| compound | space group | case | functional | remark | result | measured |
|---|---|---|---|---|---|---|
| tetragonal Ta₂Se | P4/nmm, No. 129 | - | r2SCAN+D3(BJ) | - | volume per atom 18.7 Å^3/atom | volume = 18.67 Å³/atom (diffraction) |
| monoclinic LaSe₂ | C2/m, No. 12 | neutral Cu interstitial (Cuᵢ), 24-atom cell, Se-rich | r2SCAN | - | formation enthalpy 1.98 eV | - |
| tetragonal MgGeAs₂ | I-42d, No. 122 | Mg-site Zn (Zn_Mg), 1 in 8 | HSE06 | - | substitutional energy 0.58 eV | - |
| orthorhombic CdHgZnS₃ | Pmm2, No. 25 | Zn-site Au (Au_Zn) (site 2 of 2), 1 in 4 | PBEsol | - | calculated occupied-unoccupied gap 0.000 eV | - |
| trigonal MgYAl₄ | P-3m1, No. 164 | Mg-site Au (Au_Mg), 1 in 6 | AM05 | - | average DOS within approximately ±0.4 eV of the Fermi level 0.448 states/eV per atom | - |
| orthorhombic La₃PAs₂ (001) | Immm, No. 71 | 19.3 Å film | r2SCAN | - | average DOS within approximately ±0.2 eV of the Fermi level 0.161 states/eV per atom | - |
| SrCuZn3 | Cmcm | - | HSEsol | - | calculated VBM–CBM gap 0.00 eV | - |
| hexagonal Ti₂Sn | P6₃/mmc, No. 194 | Sn-site Bi (Bi_Sn), 1 in 12 | rMS-RPBEl | doubtful: the average over energy may be far from the value at the Fermi level itself, and can even change the other way | average DOS within approximately ±0.4 eV of the Fermi level 0.896 states/eV per atom | - |